Computed values

HfTaB2 (space group P4/mmm) was studied in GGA-PBEsol, where its volume equals 12.7 Å³ per atom.
VMn2Si2P10 (space group C2/c) was studied in GGA-PBE, where its net moment equals 0.12 μB per atom.
Si4Ge3C (space group P-43m) was studied in GGA-PBEsol, where its volume equals 18.1 Å³ per atom.
Within CHGNet 0.3.0 (machine-learned potential), sodium molybdate (Na2MoO4) (space group Fd-3m) is found to have a volume of 14.1 Å³ per atom. When it is measured, the volume is 13.50 Å³/atom (298 K, diffraction).
Within rev-vdW-DF2, ordered ZnS0.5Te0.5 (space group P-4m2) (-0.75% biaxial strain in the (110) plane) is found to have a hole mass (harmonic mean over directions) of 0.204 m_e, an energy relative to the unstrained cell of 1.044 meV/atom and a mean in-plane stress, positive in tension of -0.526 GPa.
Within rVV10, yttrium monochloride (YCl) (space group P-3m1) (remark: doubtful: the cell is unstable against strain in DFT) is found to have an elastic constant C44 of 6.36 GPa and a Poisson's ratio (Hill average) of 0.373.
BaCdOSe (space group Cmcm) was studied in DFT-LDA, where its hole mass (harmonic mean over directions) equals 0.389 m_e.
ordered AlP0.75As0.25 (space group Amm2) was studied in GFN1-xTB (tight binding), where its bulk modulus equals 69 GPa.
Within WC, MgZn7O8 (space group Pm) (-1% uniaxial strain along [001]) is found to have a hole mass (harmonic mean over directions) of 0.560 m_e.
Within vdW-DF-cx, ordered W0.5Mo0.5N (space group C2/m) (+2.4% uniaxial strain along [010], other dimensions held) is found to have a density of states within about 0.4 eV of the Fermi level of 0.456 states/eV per atom.
Within r²SCAN, Cs2BiSbO4 (space group C2) is found to have a mean electron mass of 0.91 electron masses.
Within GGA-PBEsol, FePt3Ni2 (space group P2/m) is found to have a density of states within about 0.4 eV of the Fermi level of 1.223 states/eV per atom, a spin polarisation near the Fermi level of -31.15 % and a largest spin moment on one atom of 2.911 μB.
Within PBE+D3(BJ), Li2Nb4O11 (space group C2/m) (at 6 GPa) is found to have a calculated smallest direct gap of 2.623 eV.
Within PET-OMat-S (machine-learned potential), RhCo4Ni2 (space group R3m) (+3% biaxial strain in the (0001) plane) is found to have a volume of 11.9 Å³ per atom.
Within optB86b-vdW, In3GaTeSe3 (space group Cm) (remark: doubtful: the gap is so narrow that the bands may be inverted) is found to have a mean electron mass of 0.06 electron masses.
Within GGA-PBEsol, In2S (space group Pn-3m) (remark: doubtful) is found to have a density of states within about 0.2 eV of the Fermi level of 0.988 states/eV per atom.
Within CHGNet 0.3.0 (machine-learned potential), Pb4Mg4S7Se (space group Cm) (-1% biaxial strain in the (100) plane) (remark: doubtful: it relaxed to a cell whose proportions differ from the given one's by over 8%) is found to have a volume of 27.6 Å³ per atom.
Mg2SnGeO6 (space group R3) was studied in rigid-ion Morse (force field), where its volume equals 10.7 Å³ per atom.
Within r2SCAN+rVV10, Sb2Sr2CaFe2O8 (space group I4/mmm) is found to have a density of states within about 0.4 eV of the Fermi level of 0.232 states/eV per atom, a spin polarisation near the Fermi level of -37.70 % and a largest spin moment on one atom of 3.006 μB.
copper indium oxide (CuInO2) (space group R3m) (+1.5% uniaxial strain along [11-20], other dimensions held) was studied in GGA-PBE, where its density of states within about 0.2 eV of the Fermi level equals 0.366 states/eV per atom, its mean Fermi velocity equals 1.674 10⁵ m/s, its energy relative to the unstrained cell equals 0.929 meV/atom and its uniaxial stress, positive in tension equals 1.605 GPa.
LaRu3Si2 (space group P6/mmm) (started as P63/mcm) was studied in GGA-PBEsol, where its volume equals 16.4 Å³ per atom. In experiments on LaRu3Si2 (P63/m), the volume is 16.55 Å³/atom (diffraction).
Within LAK, Hf2MoN3 (space group P-3m1) (-1.2% biaxial strain in the (0001) plane) is found to have a density of states within about 0.2 eV of the Fermi level of 0.441 states/eV per atom.
TiPdAgSi (space group F-43m) was studied in PET-MAD-S 1.6 (machine-learned potential), where its elastic constant C11 equals 157.6 GPa, its elastic constant C12 equals 138.0 GPa and its elastic constant C44 equals -0.49 GPa.
B2 CoFe (+1% uniaxial strain along [111]) was studied in PET-OMat-S (machine-learned potential), where its energy relative to the unstrained cell equals 1.043 meV/atom and its uniaxial stress, positive in tension equals 2.870 GPa.
TiTaAl2 (space group P3m1) (-2.4% biaxial strain in the (0001) plane) was studied in EAM (force field) (remark: doubtful: it relaxed to a cell whose proportions differ from the given one's by over 8%), where its volume equals 16.9 Å³ per atom.
Within GGA-PBEsol, BeZnO2 (space group P3m1) (+1.5% biaxial strain in the (0001) plane, other dimensions held) is found to have a mean electronic relative permittivity of 3.918, a long-wavelength refractive index (mean over directions) of 1.979 and a birefringence (extraordinary less ordinary index) of 0.045.
cristobalite-type boron phosphate (+2.25% biaxial strain in the (001) plane) was studied in MACE-MPA-0+D3(BJ) (machine-learned potential), where its lowest optical phonon at the zone centre (negative if imaginary) equals 212.4 cm⁻¹.
Within GGA-PBEsol, Sc2GaAlN4 (space group Imm2) (+1.5% uniaxial strain along [010], other dimensions held) is found to have a mean distance to the nearest neighbour of 2.081 Å, a shortest distance from Sc to its first shell of neighbours of 2.092 Å and a longest distance from Sc to its first shell of neighbours of 2.286 Å.
AlB2As3 (space group P-6m2) was studied in DFT-LDA, where its density of states within about 0.4 eV of the Fermi level equals 0.255 states/eV per atom.
Within DFT-LDA, a 2D form of TaVMo2Se8 (remark: doubtful) is found to have a work function of 5.71 eV.
Within PET-MAD-S 1.6 (machine-learned potential), a sheet of TaS2 (-0.75% biaxial strain in its plane) (remark: without LO-TO splitting) is found to have a top optical phonon of 367 cm⁻¹.
Within GGA-PBEsol, ordered Ge0.5Si0.5O2 (space group P2_1/c) (-0.75% uniaxial strain along [001]) is found to have a mean electron mass of 0.36 electron masses.